Relaxed structures from a DFT study of P on Zn's site in ZnS (F-43m)

They can include metastable forms and reference structures, such as a clean host or a free molecule. Learned potentials proposed many of the starting structures, and made any amorphous part.

A periodic cell (PS27Zn26, charge +3), relaxed in r2SCAN with forces of up to 0.11 eV/Å left:
54
Lattice="-8.0852 0 8.0852 0 8.0852 8.0852 -8.0852 8.0852 0" pbc="T T T"
Zn -2.785 2.786 0.11
Zn -5.333 5.333 0.108
Zn -5.385 2.697 2.7
Zn -2.701 5.385 2.701
Zn -2.766 0.118 2.768
Zn -0.114 2.786 2.785
Zn -7.981 5.333 2.753
Zn -5.326 7.989 2.762
S -4.038 4.03 4.045
S -6.741 6.741 4.062
S -9.415 9.418 4.065
Zn -5.309 0.124 5.309
Zn -7.978 2.777 5.31
Zn -0.107 5.331 5.329
Zn -2.764 7.99 5.321
Zn -2.698 2.695 5.388
Zn -10.761 5.417 5.41
Zn -5.383 5.383 5.383
Zn -8.08 8.085 5.432
Zn -5.413 10.764 5.411
S -6.749 4.055 6.749
S -9.427 6.735 6.742
S -4.058 6.742 6.742
S -6.738 9.427 6.742
S -9.424 12.101 6.745
S -12.104 9.416 6.756
Zn -5.303 2.784 7.971
Zn -2.753 5.333 7.979
Zn -8.085 5.433 8.086
P -16.16 8.084 8.081
Zn -10.737 8.083 8.091
Zn -5.43 8.085 8.08
Zn -8.086 10.743 8.085
S -14.966 9.285 9.295
S -9.288 14.96 9.291
S -9.422 4.054 9.423
S -12.11 6.742 9.431
S -6.739 6.736 9.429
S -9.429 9.426 9.433
S -4.061 9.418 9.418
S -12.118 12.133 9.448
S -6.744 12.099 9.428
Zn -8.089 8.082 10.739
Zn -5.411 5.416 10.761
Zn -10.76 10.765 10.758
S -9.429 6.742 12.112
S -12.129 9.446 12.127
S -6.754 9.419 12.107
S -14.807 12.133 12.14
S -9.446 12.13 12.121
S -12.125 14.807 12.127
S -12.14 12.135 14.807
S -9.292 9.28 14.972
S -14.958 14.952 14.961

A periodic cell (PS27Zn26, charge +1), relaxed in r2SCAN with forces of up to 0.12 eV/Å left:
54
Lattice="-8.0852 0 8.0852 0 8.0852 8.0852 -8.0852 8.0852 0" pbc="T T T"
Zn -2.705 2.704 0.08
Zn -0.07 2.719 2.715
Zn -5.414 2.777 2.665
Zn -5.386 8.041 2.699
Zn -2.799 0.067 2.792
S -4.045 4.073 4.036
S -6.768 6.746 4.042
S -9.451 9.455 4.068
Zn -5.294 0.08 5.29
Zn -8 2.705 5.379
Zn -2.675 2.77 5.402
Zn -10.767 5.377 5.404
Zn -5.389 5.423 5.374
Zn -2.691 8.015 5.395
Zn -8.097 8.105 5.401
Zn -5.387 10.757 5.395
S -6.735 4.07 6.737
S -9.436 6.738 6.733
S -6.749 9.44 6.744
S -12.093 9.458 6.718
S -4.055 6.737 6.764
S -9.414 12.188 6.756
Zn -5.365 2.723 8.011
Zn -8.086 5.423 8.083
Zn -2.746 5.371 8.114
Zn -10.764 8.106 8.074
Zn -5.408 8.103 8.091
Zn -8.088 10.802 8.082
P -8.047 16.029 8.114
S -14.893 9.403 9.347
S -9.43 4.064 9.431
S -12.124 6.748 9.404
S -6.732 6.735 9.435
S -9.425 9.442 9.425
S -4.077 9.454 9.45
S -12.157 12.073 9.448
S -6.767 12.195 9.407
S -9.637 14.794 9.609
Zn -10.79 5.421 10.778
Zn -5.404 5.381 10.77
Zn -8.076 8.102 10.759
Zn -10.778 10.759 10.785
Zn -8.133 13.47 10.819
S -9.406 6.741 12.114
S -12.117 9.391 12.14
S -6.719 9.456 12.087
S -14.811 12.077 12.106
S -12.132 14.767 12.136
S -9.435 12.067 12.169
Zn -8.06 5.378 13.43
S -14.656 14.82 14.64
S -12.092 12.072 14.823
S -9.304 9.335 14.945
Zn -13.439 13.47 16.136

A periodic cell (PS27Zn26, charge -1), relaxed in r2SCAN with forces of up to 0.12 eV/Å left:
54
Lattice="-8.0852 0 8.0852 0 8.0852 8.0852 -8.0852 8.0852 0" pbc="T T T"
Zn -2.688 0.054 2.715
S -4.051 4.055 4.018
S -6.77 6.746 4.012
S -9.427 9.466 4.04
Zn -5.203 0.103 5.288
Zn -2.768 8.09 5.341
Zn -8.034 2.645 5.403
Zn -2.699 2.71 5.369
Zn -5.437 5.395 5.353
Zn -8.103 8.106 5.376
Zn -0.352 5.795 5.798
S -6.742 4.032 6.734
S -9.427 6.735 6.743
S -4.09 6.716 6.715
S -6.743 9.433 6.738
S -12.103 9.487 6.762
S -9.512 12.085 6.79
P -0.243 7.411 7.627
Zn -13.356 5.384 8.038
Zn -10.67 2.624 8.116
Zn -2.84 5.316 8.11
Zn -8.084 5.39 8.093
Zn -10.783 8.099 8.082
Zn -5.399 8.087 8.079
Zn -8.091 10.785 8.078
Zn -13.543 10.753 8.159
S -9.408 4.031 9.448
S -6.72 6.724 9.443
S -12.132 6.765 9.441
S -9.422 9.431 9.446
S -4.046 9.44 9.423
S -14.883 9.488 9.449
S -6.738 12.183 9.374
S -12.202 12.086 9.497
S -9.647 14.724 9.494
Zn -10.784 5.392 10.741
Zn -13.557 8.173 10.715
Zn -5.4 10.838 10.725
Zn -8.07 8.079 10.775
Zn -16.043 10.84 10.831
Zn -10.804 10.767 10.793
Zn -8.126 13.491 10.76
Zn -13.533 13.438 10.881
S -9.486 6.77 12.076
S -12.18 9.44 12.128
S -6.691 9.438 12.085
S -9.402 12.063 12.142
S -12.042 14.797 12.089
S -14.913 12.211 12.245
Zn -13.522 10.848 13.441
Zn -10.754 13.448 13.474
S -14.409 14.689 14.503
S -9.381 9.277 14.809
S -12.021 12.023 14.83

A periodic cell (PS27Zn26, charge -3), relaxed in r2SCAN with forces of up to 0.15 eV/Å left:
54
Lattice="-8.0852 0 8.0852 0 8.0852 8.0852 -8.0852 8.0852 0" pbc="T T T"
Zn -2.395 0.037 2.373
S -6.804 6.729 4.05
S -9.432 9.454 4.009
S -4.083 4.058 4.059
Zn -5.061 0.384 5.041
Zn -2.714 2.696 5.358
Zn -5.444 5.426 5.416
Zn -8.152 8.088 5.391
Zn -5.457 10.829 5.449
Zn -8.198 13.514 5.686
S -6.789 4.086 6.773
S -4.071 6.717 6.785
S -9.521 6.755 6.766
S -6.802 9.394 6.792
S -12.137 9.547 6.786
S -9.576 11.998 6.827
Zn -8.149 5.427 8.131
Zn -10.912 8.072 8.113
Zn -5.406 8.081 8.136
Zn -5.493 2.72 8.196
Zn -8.187 10.72 8.159
Zn -10.812 13.455 8.21
Zn -5.711 13.524 8.185
S -9.263 14.769 9.246
S -14.907 9.437 9.421
S -4.033 9.454 9.419
S -9.484 4.067 9.461
S -12.221 6.715 9.472
S -6.784 6.755 9.507
S -9.545 9.382 9.524
S -12.232 12.158 9.54
S -6.853 11.994 9.551
Zn -13.575 8.169 10.748
Zn -10.811 5.451 10.794
Zn -16.11 10.803 10.76
Zn -5.389 10.777 10.779
Zn -8.225 13.458 10.795
Zn -8.138 8.077 10.889
Zn -10.881 10.8 10.864
Zn -13.54 13.588 11.026
S -11.8 14.947 11.789
S -6.812 9.542 12.128
S -9.489 6.716 12.204
S -12.212 9.419 12.203
S -14.945 12.118 12.211
S -9.553 12.155 12.216
Zn -11.039 13.579 13.525
Zn -10.764 8.161 13.565
Zn -8.218 10.802 13.568
S -13.774 14.61 13.776
S -9.428 9.423 14.899
S -12.22 12.113 14.938
P -15.318 14.886 15.293
Zn -10.777 10.787 16.089

A periodic cell (PS27Zn26, charge -2, atomic moments summing to 0.6 μB), relaxed in r2SCAN with forces of up to 0.14 eV/Å left:
54
Lattice="-8.0852 0 8.0852 0 8.0852 8.0852 -8.0852 8.0852 0" pbc="T T T"
Zn -5.558 5.565 0.082
Zn -2.609 0.031 2.599
S -4.059 4.055 4.036
S -6.777 6.733 4.023
S -9.427 9.449 4.021
Zn -5.165 0.245 5.183
Zn -2.682 2.709 5.354
Zn -5.418 5.425 5.381
Zn -8.112 8.096 5.376
Zn -0.246 5.713 5.721
S -6.752 4.066 6.737
S -9.466 6.742 6.738
S -4.059 6.728 6.749
S -6.765 9.423 6.749
S -12.104 9.514 6.758
S -9.514 12.062 6.781
P -7.656 14.895 7.691
Zn -8.116 5.396 8.098
Zn -10.817 8.093 8.083
Zn -5.397 8.09 8.094
Zn -8.122 10.76 8.105
Zn -5.482 2.684 8.154
Zn -10.841 13.449 8.152
S -9.456 4.051 9.44
S -14.906 9.405 9.371
S -4.041 9.447 9.414
S -6.757 6.741 9.454
S -12.149 6.778 9.468
S -9.471 9.418 9.47
S -12.205 12.112 9.482
S -6.782 12.077 9.463
S -9.482 14.753 9.456
Zn -13.567 8.183 10.737
Zn -16.089 10.783 10.733
Zn -5.385 10.797 10.745
Zn -10.79 5.409 10.771
Zn -8.088 8.091 10.818
Zn -10.839 10.787 10.82
Zn -8.167 13.447 10.796
Zn -13.545 13.464 10.879
S -12.01 14.855 11.993
S -9.502 6.788 12.139
S -6.753 9.505 12.105
S -12.197 9.451 12.16
S -14.94 12.138 12.159
S -9.484 12.103 12.183
Zn -10.795 8.201 13.535
Zn -13.533 10.874 13.476
Zn -10.881 13.471 13.508
Zn -8.162 10.758 13.556
S -14.16 14.589 14.142
S -9.394 9.388 14.878
S -12.156 12.107 14.898
Zn -10.732 10.761 16.093

A periodic cell (PS27Zn26, atomic moments summing to 0.6 μB), relaxed in r2SCAN with forces of up to 0.14 eV/Å left:
54
Lattice="-8.0852 0 8.0852 0 8.0852 8.0852 -8.0852 8.0852 0" pbc="T T T"
P -7.681 7.575 0.405
Zn -2.804 0.088 2.745
Zn -0.062 2.727 2.69
Zn -5.417 2.758 2.664
Zn -8.109 5.383 2.737
Zn -5.363 8.069 2.723
S -4.052 4.072 4.032
S -6.754 6.749 4.05
S -9.457 9.459 4.055
Zn -5.343 0.088 5.279
Zn -2.692 2.762 5.397
Zn -5.399 5.41 5.393
Zn -8.101 8.105 5.391
S -6.763 4.049 6.716
S -9.447 6.742 6.724
S -4.055 6.758 6.734
S -6.753 9.448 6.732
S -12.119 9.459 6.715
S -9.427 12.188 6.746
Zn -5.4 2.727 8.025
Zn -13.433 5.384 8.054
Zn -8.096 5.402 8.074
Zn -2.747 5.41 8.094
Zn -10.781 8.105 8.069
Zn -5.402 8.105 8.081
Zn -8.095 10.807 8.075
S -9.453 4.049 9.408
S -12.122 6.749 9.415
S -6.751 6.745 9.419
S -14.81 9.434 9.445
S -9.439 9.448 9.417
S -4.075 9.479 9.416
S -12.157 12.102 9.426
S -6.763 12.179 9.405
S -9.612 14.78 9.615
Zn -10.779 5.41 10.769
Zn -5.416 5.392 10.756
Zn -8.089 8.105 10.765
Zn -10.791 10.78 10.784
S -9.436 6.756 12.114
S -12.111 9.414 12.144
S -6.754 9.479 12.091
S -14.83 12.103 12.101
S -9.444 12.094 12.148
S -12.149 14.802 12.107
Zn -8.082 5.41 13.425
Zn -10.725 8.13 13.528
Zn -8.141 10.731 13.52
Zn -13.472 10.78 13.464
Zn -10.79 13.472 13.463
S -14.643 14.783 14.643
S -12.104 12.093 14.811
S -9.355 9.356 14.899
Zn -10.731 10.732 16.112

A periodic cell (PS27Zn26, charge +2, atomic moments summing to 0.7 μB), relaxed in r2SCAN:
54
Lattice="-8.0852 0 8.0852 0 8.0852 8.0852 -8.0852 8.0852 0" pbc="T T T"
Zn -5.342 5.372 0.032
Zn -2.743 2.75 0.11
Zn -5.395 2.743 2.689
Zn -8.056 5.374 2.741
Zn -5.355 8.014 2.73
Zn -2.77 0.08 2.773
Zn -0.096 2.752 2.756
S -4.038 4.059 4.044
S -6.746 6.746 4.058
S -9.435 9.436 4.074
Zn -5.311 0.082 5.314
Zn -7.972 2.752 5.34
Zn -0.027 5.363 5.346
Zn -2.687 2.741 5.398
Zn -10.759 5.403 5.411
Zn -5.383 5.405 5.388
Zn -2.724 8.002 5.36
Zn -8.08 8.1 5.419
Zn -5.396 10.764 5.406
S -9.429 6.745 6.74
S -12.095 9.435 6.735
S -6.738 9.438 6.748
S -6.741 4.067 6.751
S -4.049 6.743 6.755
S -9.416 12.151 6.754
Zn -5.33 2.752 7.986
Zn -8.082 5.442 8.088
Zn -2.74 5.362 8.059
Zn -10.749 8.1 8.089
Zn -5.414 8.097 8.086
Zn -8.082 10.784 8.088
P -8.063 16.126 8.103
S -14.927 9.354 9.323
S -9.417 4.065 9.429
S -12.111 6.747 9.424
S -6.728 6.74 9.44
S -9.422 9.438 9.432
S -4.067 9.437 9.441
S -12.137 12.101 9.449
S -6.748 12.156 9.422
S -9.483 14.866 9.481
Zn -10.78 5.404 10.785
Zn -5.399 5.4 10.771
Zn -8.083 8.097 10.753
Zn -10.764 10.766 10.773
S -9.413 6.744 12.119
S -12.119 9.418 12.135
S -6.729 9.437 12.101
S -14.806 12.103 12.12
S -9.434 12.102 12.15
S -12.122 14.791 12.135
S -12.106 12.102 14.82
S -14.777 14.873 14.777
S -9.283 9.31 14.97

A periodic cell (PS27Zn26, atomic moments summing to 0.5 μB), relaxed in r2SCAN with forces of up to 0.13 eV/Å left:
54
Lattice="-8.0852 0 8.0852 0 8.0852 8.0852 -8.0852 8.0852 0" pbc="T T T"
Zn -2.668 2.684 0.091
Zn -5.41 2.783 2.699
Zn -2.758 0.103 2.832
Zn -8.116 5.401 2.763
S -4.025 4.067 4.062
S -6.739 6.739 4.069
S -9.421 9.474 4.104
Zn -5.259 0.092 5.336
Zn -8.013 2.682 5.431
Zn -10.748 5.376 5.434
Zn -5.395 5.394 5.408
Zn -2.708 8.043 5.393
Zn -8.076 8.1 5.415
Zn -5.37 10.769 5.399
Zn -10.742 10.854 5.439
S -6.719 4.035 6.781
S -9.411 6.737 6.763
S -4.053 6.728 6.774
S -6.727 9.441 6.772
S -12.073 9.47 6.76
S -9.399 12.195 6.78
P -0.328 7.553 7.791
Zn -13.409 5.397 8.062
Zn -8.075 5.397 8.114
Zn -10.76 8.099 8.101
Zn -5.388 8.097 8.116
Zn -13.5 10.727 8.141
Zn -8.074 10.809 8.104
Zn -10.837 13.455 8.139
S -12.111 6.745 9.441
S -14.852 9.38 9.409
S -6.751 12.206 9.429
S -9.402 4.033 9.472
S -6.718 6.731 9.465
S -9.41 9.444 9.451
S -4.069 9.459 9.483
S -12.148 12.075 9.47
S -9.654 14.783 9.646
Zn -10.767 5.407 10.785
Zn -13.506 8.109 10.759
Zn -8.069 8.098 10.792
Zn -16.117 10.725 10.765
Zn -10.779 10.768 10.812
Zn -13.459 13.471 10.806
S -9.406 6.732 12.138
S -12.119 9.396 12.146
S -6.704 9.451 12.12
S -14.792 12.075 12.114
S -9.414 12.068 12.192
S -12.09 14.792 12.164
Zn -16.117 13.46 13.437
S -14.596 14.769 14.615
S -12.068 12.059 14.849
S -9.396 9.348 14.88

A periodic cell (PS27Zn26, charge -1), relaxed in r2SCAN:
54
Lattice="-8.0852 0 8.0852 0 8.0852 8.0852 -8.0852 8.0852 0" pbc="T T T"
Zn -2.648 2.622 0.057
Zn -2.789 0.095 2.834
S -4.066 4.057 4.035
S -6.764 6.743 4.034
S -9.427 9.475 4.064
Zn -5.319 0.07 5.35
Zn -2.711 2.708 5.39
Zn -5.444 5.39 5.382
Zn -0.039 5.394 5.375
Zn -2.719 8.047 5.387
Zn -8.103 8.094 5.387
Zn -8.061 2.616 5.491
S -9.436 6.729 6.749
S -4.109 6.729 6.725
S -9.436 12.088 6.721
S -6.742 4.031 6.766
S -6.747 9.425 6.754
S -12.12 9.458 6.75
P -0.43 7.344 7.759
Zn -2.628 5.483 7.999
Zn -8.096 5.384 8.1
Zn -10.796 8.091 8.084
Zn -5.412 8.077 8.103
Zn -8.103 10.78 8.087
Zn -13.486 10.782 8.181
S -12.164 6.745 9.418
S -9.437 9.425 9.443
S -14.835 9.465 9.408
S -12.094 12.137 9.41
S -6.789 12.191 9.41
S -9.438 4.029 9.451
S -6.734 6.713 9.458
S -4.097 9.445 9.471
S -9.735 14.723 9.725
Zn -10.814 5.404 10.745
Zn -13.547 8.165 10.73
Zn -16.088 10.767 10.748
Zn -8.091 8.078 10.781
Zn -10.811 10.79 10.785
Zn -5.452 10.85 10.764
Zn -13.44 13.44 10.788
Zn -8.155 13.474 10.845
S -9.456 6.721 12.094
S -12.133 9.41 12.129
S -6.742 9.439 12.116
S -14.81 12.104 12.126
S -9.422 12.03 12.214
S -12.122 14.788 12.18
Zn -13.472 10.775 13.469
Zn -10.777 13.434 13.508
S -14.638 14.721 14.566
S -9.413 9.258 14.891
S -12.08 12.039 14.861
Zn -13.46 13.485 16.116

A periodic cell (PS27Zn26, charge -1), relaxed in r2SCAN:
54
Lattice="-8.0852 0 8.0852 0 8.0852 8.0852 -8.0852 8.0852 0" pbc="T T T"
Zn -2.74 0.076 2.719
Zn -8.13 5.482 2.651
S -4.062 4.082 4.009
S -6.75 6.778 3.996
S -9.432 9.466 4.026
Zn -5.337 0.067 5.306
Zn -5.424 5.441 5.343
Zn -2.7 2.738 5.353
Zn -8.018 2.805 5.351
Zn -10.771 5.398 5.38
Zn -8.09 8.109 5.363
Zn -2.241 7.656 5.81
S -6.691 4.074 6.738
S -9.424 6.749 6.726
S -12.123 9.469 6.699
S -6.739 9.45 6.719
S -9.433 12.149 6.699
S -4.102 6.68 6.775
P -0.508 7.691 7.557
Zn -13.489 5.473 8.018
Zn -8.097 10.812 8.05
Zn -10.793 2.802 8.137
Zn -8.072 5.404 8.073
Zn -10.792 8.113 8.054
Zn -5.404 8.108 8.066
Zn -13.519 10.737 8.133
Zn -10.884 13.373 8.099
S -6.711 6.737 9.432
S -12.142 6.771 9.396
S -14.793 9.409 9.432
S -9.425 9.445 9.404
S -4.071 9.477 9.412
S -6.773 12.211 9.375
S -9.405 4.083 9.456
S -12.138 12.031 9.478
S -9.679 14.757 9.489
Zn -10.806 5.438 10.733
Zn -8.072 8.114 10.738
Zn -16.094 10.739 10.701
Zn -5.424 10.867 10.719
Zn -13.425 8.226 10.798
Zn -13.455 13.448 10.77
Zn -10.804 10.701 10.861
S -9.362 6.681 12.034
S -6.731 9.485 12.079
S -14.748 12.025 12.086
S -9.423 12.155 12.093
S -12.111 14.824 12.103
S -11.982 9.291 12.241
Zn -16.117 13.381 13.339
Zn -13.362 10.7 13.423
S -14.729 14.757 14.557
S -9.466 9.69 14.77
S -12.132 12.149 14.813

A periodic cell (PS27Zn26, charge -1), relaxed in r2SCAN with forces of up to 0.16 eV/Å left:
54
Lattice="-8.0852 0 8.0852 0 8.0852 8.0852 -8.0852 8.0852 0" pbc="T T T"
Zn -5.437 5.476 0.073
P -7.691 7.368 0.364
Zn -0.043 2.647 2.612
Zn -2.796 0.096 2.741
Zn -5.393 2.724 2.693
Zn -8.031 5.453 2.672
Zn -5.384 8.074 2.702
S -4.037 4.072 4.05
S -6.724 6.75 4.085
S -9.452 9.463 4.062
Zn -5.331 0.102 5.275
Zn -2.664 2.779 5.417
Zn -5.378 5.417 5.425
Zn -8.097 8.098 5.392
S -6.759 4.048 6.718
S -9.454 6.736 6.714
S -4.028 6.771 6.748
S -6.749 9.447 6.729
S -12.103 9.463 6.715
S -9.401 12.205 6.767
Zn -5.464 2.652 8.04
Zn -8.1 5.398 8.072
Zn -2.744 5.416 8.132
Zn -10.777 8.098 8.073
Zn -5.39 8.115 8.088
Zn -8.085 10.795 8.086
S -9.453 4.048 9.412
S -6.755 6.751 9.417
S -14.862 9.288 9.381
S -9.442 9.447 9.423
S -4.059 9.49 9.414
S -12.194 12.069 9.407
S -6.743 12.114 9.436
S -12.082 6.754 9.451
S -9.659 14.742 9.685
Zn -10.745 5.416 10.794
Zn -5.42 5.378 10.751
Zn -8.084 8.113 10.782
Zn -10.794 10.803 10.791
S -9.426 6.772 12.145
S -12.128 9.432 12.13
S -6.761 9.492 12.113
S -14.85 12.065 12.056
S -9.439 12.146 12.107
S -12.159 14.813 12.088
Zn -8.04 5.413 13.42
Zn -10.818 13.462 13.448
Zn -10.722 8.193 13.539
Zn -13.465 10.808 13.464
Zn -8.196 10.791 13.495
S -14.555 14.738 14.571
S -12.163 12.156 14.829
S -9.397 9.463 14.871
Zn -10.772 10.798 16.06

A periodic cell (PS64Zn63, charge +3), relaxed in r2SCAN:
128
Lattice="-10.7802 0 10.7802 0 10.7802 10.7802 -10.7802 10.7802 0" pbc="T T T"
P -0.003 0.006 0.002
Zn -2.785 2.789 0.132
Zn -8.01 8.017 0.117
Zn -5.426 2.721 2.717
Zn -8.068 5.368 2.712
Zn -2.719 5.429 2.718
Zn -5.365 8.07 2.716
Zn -2.786 0.14 2.786
Zn -0.133 2.789 2.784
Zn -10.662 8.013 2.774
Zn -8.004 10.67 2.777
S -4.042 4.042 4.042
S -6.738 6.738 4.043
S -9.434 9.439 4.072
S -12.123 12.129 4.079
Zn -5.39 0.001 5.389
Zn -8.066 2.723 5.355
Zn -2.717 2.721 5.426
Zn -10.781 5.395 5.388
Zn -5.39 5.391 5.391
Zn -13.469 8.096 5.405
Zn -8.065 8.069 5.418
Zn -2.717 8.07 5.363
Zn -10.777 10.783 5.446
Zn -5.391 10.782 5.39
Zn -8.091 13.476 5.408
S -6.739 4.042 6.739
S -9.443 6.738 6.734
S -4.042 6.738 6.739
S -12.13 9.431 6.745
S -6.735 9.442 6.735
S -14.825 12.117 6.737
S -9.428 12.133 6.747
S -12.116 14.829 6.738
Zn -7.993 0.14 7.992
Zn -10.652 2.793 7.99
Zn -0.119 8.016 8.008
Zn -2.782 10.666 7.999
Zn -5.355 2.723 8.065
Zn -13.474 5.415 8.089
Zn -8.064 5.428 8.063
Zn -2.712 5.368 8.068
Zn -16.155 8.095 8.092
Zn -10.775 8.095 8.091
Zn -5.418 8.069 8.065
Zn -13.467 10.788 8.093
Zn -8.091 10.776 8.091
Zn -10.786 13.472 8.092
Zn -5.41 13.476 8.089
Zn -8.092 16.161 8.091
S -9.437 4.078 9.435
S -12.132 6.748 9.429
S -6.734 6.737 9.443
S -14.816 9.431 9.431
S -9.433 9.434 9.433
S -4.072 9.439 9.434
S -17.483 12.128 9.437
S -12.125 12.127 9.435
S -6.747 12.133 9.428
S -14.822 14.829 9.444
S -9.429 14.817 9.43
S -12.122 17.494 9.437
Zn -7.991 2.794 10.648
Zn -2.774 8.013 10.661
Zn -16.173 5.395 10.779
Zn -5.388 5.395 10.781
Zn -10.78 5.454 10.78
Zn -13.47 8.095 10.786
Zn -8.092 8.096 10.774
Zn -16.116 10.782 10.783
Zn -10.78 10.781 10.78
Zn -5.447 10.783 10.777
Zn -13.468 13.472 10.775
Zn -8.093 13.472 10.785
Zn -10.78 16.123 10.78
S -20.353 11.981 11.982
S -11.988 20.356 11.988
S -12.126 4.08 12.126
S -14.829 6.738 12.118
S -9.429 6.748 12.132
S -17.491 9.44 12.127
S -12.128 9.435 12.127
S -6.745 9.431 12.13
S -14.815 12.133 12.133
S -9.435 12.127 12.126
S -4.078 12.128 12.124
S -17.532 14.811 12.137
S -12.131 14.817 12.131
S -6.737 14.829 12.117
S -14.805 17.538 12.133
S -9.437 17.494 12.123
Zn -8.09 5.414 13.473
Zn -10.787 8.096 13.469
Zn -5.406 8.096 13.468
Zn -13.47 10.777 13.47
Zn -8.094 10.789 13.467
Zn -16.152 13.474 13.472
Zn -10.776 13.472 13.468
Zn -13.47 16.16 13.469
S -12.118 6.738 14.828
S -14.826 9.443 14.826
S -9.431 9.431 14.815
S -17.533 12.138 14.81
S -12.133 12.133 14.814
S -6.737 12.117 14.825
S -20.209 14.808 14.806
S -14.823 14.828 14.823
S -9.444 14.829 14.822
S -17.516 17.522 14.824
S -12.133 17.538 14.806
S -14.805 20.21 14.805
Zn -10.783 10.783 16.114
Zn -10.779 5.395 16.172
Zn -8.093 8.096 16.154
Zn -13.473 13.475 16.151
Zn -16.171 16.175 16.17
S -12.126 9.44 17.489
S -14.811 12.139 17.532
S -9.437 12.129 17.483
S -17.519 14.828 17.518
S -12.138 14.812 17.531
S -20.209 17.54 17.537
S -14.825 17.522 17.516
S -17.535 20.21 17.535
S -14.807 14.808 20.208
S -17.538 17.539 20.209
S -11.982 11.982 20.352
S -20.358 20.358 20.359

A periodic cell (PS64Zn63, charge +1), relaxed in r2SCAN:
128
Lattice="-10.7802 0 10.7802 0 10.7802 10.7802 -10.7802 10.7802 0" pbc="T T T"
Zn -2.723 2.709 0.084
Zn -5.423 2.737 2.701
Zn -0.074 2.726 2.734
Zn -8.082 10.732 2.7
Zn -2.811 0.042 2.804
S -4.047 4.06 4.039
S -6.748 6.749 4.032
S -9.457 9.437 4.039
S -12.15 12.136 4.068
Zn -5.392 0.029 5.39
Zn -8.078 2.738 5.356
Zn -2.707 2.737 5.412
Zn -5.395 5.416 5.384
Zn 0.001 5.38 5.381
Zn -8.09 8.089 5.387
Zn -10.792 10.781 5.409
Zn -5.388 10.766 5.393
Zn -8.091 13.46 5.397
S -6.741 4.061 6.732
S -9.443 6.742 6.733
S -4.042 6.749 6.738
S -12.137 9.428 6.741
S -6.748 9.432 6.742
S -14.822 12.144 6.739
S -9.441 12.125 6.742
S -12.126 14.841 6.75
Zn -7.976 0.054 7.972
Zn -10.697 2.713 8.055
Zn -5.365 2.74 8.072
Zn -13.469 5.374 8.094
Zn -8.079 5.42 8.071
Zn -2.687 5.419 8.094
Zn -16.155 8.078 8.076
Zn -10.783 8.091 8.087
Zn -5.399 8.085 8.083
Zn -2.699 10.7 8.083
Zn -13.477 10.789 8.084
Zn -8.094 10.78 8.091
Zn -10.786 13.478 8.089
Zn -5.391 13.456 8.094
Zn -8.079 16.147 8.079
S -9.434 4.064 9.431
S -12.133 6.734 9.428
S -6.738 6.737 9.438
S -14.82 9.429 9.425
S -9.436 9.429 9.434
S -17.488 12.14 9.412
S -12.129 12.128 9.433
S -6.746 12.125 9.437
S -14.811 14.842 9.435
S -9.439 14.825 9.435
S -12.117 17.557 9.446
S -4.051 9.427 9.456
Zn -8.043 2.732 10.704
Zn -10.781 5.424 10.78
Zn -5.402 5.379 10.783
Zn -13.474 8.091 10.778
Zn -8.089 8.089 10.78
Zn -16.151 10.782 10.771
Zn -10.782 10.783 10.779
Zn -5.418 10.779 10.788
Zn -13.473 13.478 10.776
Zn -8.094 13.478 10.781
Zn -10.784 16.174 10.78
Zn -5.379 16.156 10.777
Zn -13.524 18.831 10.807
P -10.753 21.477 10.801
S -12.127 4.06 12.127
S -14.827 6.742 12.119
S -9.429 6.734 12.133
S -17.522 9.438 12.106
S -12.127 9.43 12.126
S -6.743 9.425 12.136
S -20.274 12.125 12.053
S -14.82 12.126 12.123
S -9.435 12.127 12.127
S -4.078 12.134 12.148
S -17.534 14.794 12.128
S -12.129 14.824 12.124
S -6.757 14.842 12.121
S -9.457 17.566 12.11
S -14.852 17.485 12.154
S -12.319 20.169 12.299
Zn -13.489 5.418 13.481
Zn -8.092 5.38 13.47
Zn -16.174 8.088 13.471
Zn -10.781 8.089 13.472
Zn -13.47 10.78 13.468
Zn -8.087 10.787 13.474
Zn -16.167 13.461 13.472
Zn -10.78 13.479 13.468
Zn -13.487 16.144 13.487
Zn -8.107 16.204 13.455
Zn -10.819 18.845 13.518
Zn -16.191 18.855 13.489
S -12.123 6.738 14.823
S -14.819 9.432 14.814
S -9.426 9.426 14.819
S -17.536 12.109 14.808
S -12.126 12.127 14.817
S -6.742 12.141 14.819
S -20.215 14.792 14.809
S -14.829 14.791 14.836
S -9.44 14.843 14.805
S -17.527 17.485 14.823
S -12.153 17.488 14.852
S -14.87 20.188 14.871
Zn -10.774 10.781 16.142
Zn -13.478 8.085 16.162
Zn -8.077 8.079 16.156
Zn -13.471 13.456 16.174
Zn -16.173 16.153 16.173
Zn -10.785 16.156 16.184
Zn -13.491 18.854 16.193
S -12.106 9.43 17.51
S -14.796 12.101 17.548
S -9.414 12.136 17.482
S -17.511 14.791 17.518
S -12.122 14.782 17.545
S -20.193 17.492 17.498
S -14.82 17.481 17.53
S -17.477 20.193 17.479
Zn -21.542 18.838 18.824
S -20.059 20.198 20.043
S -14.797 14.78 20.222
S -17.498 17.493 20.194
S -12.018 12.061 20.314
Zn -18.832 18.844 21.534
